Simulation summary

We ran hybrid DFT (HSE06) on a sheet of VTiSe2Te2 and found that its largest local spin magnetic moment μ_spin is 1.735 μ_B.
We ran DFT (r2SCAN) on NiLi2F5 [C2/c] and found that its largest local spin magnetic moment μ_spin is 0.910 μ_B.
We ran DFT (LDA) on ZrNiLi2O4 [C2/m] (uniaxially strained by -2.4% along [010]) and found that its largest local spin magnetic moment μ_spin is 1.493 μ_B.
We ran WC on FeRbTe2 [C2/c] ((100) biaxial strain, ε = +1.5%) and found that its largest local spin magnetic moment μ_spin is 2.865 μ_B.
When rutile VO2 [P42/mnm] is calculated with HSEsol, the largest local spin magnetic moment μ_spin is 0.838 μ_B.
We ran DFT-PBEsol on Ni3MnF8 [P2/m] ((001) biaxial strain, ε = -2.4%) and found that its largest local spin magnetic moment μ_spin is 4.392 μ_B, its energy difference ΔE with respect to the unstrained lattice is 4.963 meV/atom and its direction-averaged in-plane stress σ_ip (positive for tension) is -2.608 GPa.
When Ni4TiSiO8 [F-43m] (+1.6% uniaxial strain along [001]) is calculated with DFT-PBEsol, the largest local spin magnetic moment μ_spin is 1.514 μ_B, the energy difference ΔE with respect to the unstrained lattice is 1.528 meV/atom and the uniaxial normal stress (compression negative) is 3.161 GPa.
When BaSb2Co2O7 [C2] is calculated with PBE+U, the largest local spin magnetic moment μ_spin is 2.930 μ_B.
We ran DFT-PBE on Os5Mn2Si4 [Pbam] and found that its largest local spin magnetic moment μ_spin is 3.300 μ_B.
When spinel Cr2CdSe4 (uniaxially strained by +1% along [111]) is calculated with DFT (r2SCAN), the largest local spin magnetic moment μ_spin is 3.186 μ_B.
We ran DFT-PBEsol on La2FeAlO6 [P4/mmm] (remark: doubtful) and found that its largest local spin magnetic moment μ_spin is 2.094 μ_B.
We ran r2SCAN0 on Na2H4NiSe2O10 [P-1] ((100) biaxial strain, ε = -2%) and found that its largest local spin magnetic moment μ_spin is 1.792 μ_B.
When NiBr2 [P-3m1] is calculated with HSE03, the largest local spin magnetic moment μ_spin is 1.583 μ_B. In experiments on NiBr2 (R-3m), the ordered moment is 2 μB (for Ni).
When Ti2TaBa3O9 [P4/mmm] (-4.5% strain along the [100] axis, no transverse cell relaxation) is calculated with DFT-PBE, the largest local spin magnetic moment μ_spin is 0.000 μ_B, the energy difference ΔE with respect to the unstrained lattice is 30.70 meV/atom and the uniaxial normal stress (compression negative) is -17.06 GPa.
We ran DFT-PBE on CaMnBi2 [I-4m2] (+1.5% uniaxial strain along [100]) and found that its largest local spin magnetic moment μ_spin is 3.984 μ_B. Measurements on CaMnBi2 (P4/nmm) find an ordered moment of 3.73 μB (for Mn, at 10 K, by neutron diffraction, on a powder).
We ran hybrid DFT (HSE06) on TiBrCl [P4/nmm] and found that its largest local spin magnetic moment μ_spin is 1.744 μ_B.
We ran PBE+U on FeHgGe2O6 [C222] and found that its largest local spin magnetic moment μ_spin is 3.710 μ_B.
When SnMnLa3O8 [Cmcm] is calculated with DFT (r2SCAN), the largest local spin magnetic moment μ_spin is 1.810 μ_B.
When VTiP4O14 [P1] is calculated with DFT-PBEsol, the largest local spin magnetic moment μ_spin is 0.985 μ_B.
We ran RPBE on Ba2LaRuO6 [C2/m] (at 5 GPa) and found that its largest local spin magnetic moment μ_spin is 1.929 μ_B. In the lab, Ba2LaRuO6 (C2/m) at ambient pressure shows an ordered moment of 1.96 μB (for Ru, give or take 0.1, by neutron diffraction).
When MnCu6O8 [Fm-3m] is calculated with PBE+U, the largest local spin magnetic moment μ_spin is 4.390 μ_B.
We ran DFT-PBEsol on NiMgAsCl [P-6m2] (remark: doubtful) and found that its largest local spin magnetic moment μ_spin is 0.548 μ_B.
When PbAg2Gd2 [P4/mbm] is calculated with PBE+U, the largest local spin magnetic moment μ_spin is 6.970 μ_B.
We ran PBE+U on Ni2N2O7 [C2/m] and found that its largest local spin magnetic moment μ_spin is 1.800 μ_B.
We ran AM05 on BiRuSr2O6 [Fm-3m] (remark: not the ground state) and found that its largest local spin magnetic moment μ_spin is 1.896 μ_B.
When CoF2 [P4_2/mnm] is calculated with DFT-PBEsol, the largest local spin magnetic moment μ_spin is 2.683 μ_B. As measured, it has an ordered moment of 2.57 μB (for Co, at a low temperature).
When Li2NiMn3O8 [R-3m] (+0.5% biaxial strain in the (0001) plane) is calculated with hybrid DFT (HSE06) (remark: not the ground state), the largest local spin magnetic moment μ_spin is 2.706 μ_B. Experimentally, LiNi0.5Mn1.5O4 (P4332) has an ordered moment of 2.8 μB (for Mn, at 5 K, by neutron diffraction, on a powder).
We ran hybrid DFT (HSE06) on a sheet of CoCl2 and found that its largest local spin magnetic moment μ_spin is 2.653 μ_B.
When Sn3CuO4 [Fmm2] is calculated with rev-vdW-DF2, the largest local spin magnetic moment μ_spin is 0.427 μ_B.
We ran PBEsol+U on a sheet of NiIBr and found that its largest local spin magnetic moment μ_spin is 1.462 μ_B.
When SnCdCu2O4 [P-3m1] (ε_biax = +1.5% in the (0001) plane, all other strains zero) is calculated with hybrid DFT (HSE06), the largest local spin magnetic moment μ_spin is 0.225 μ_B.
We ran PBE+U on VTa2Co2O8 [C2/c] and found that its largest local spin magnetic moment μ_spin is 2.700 μ_B.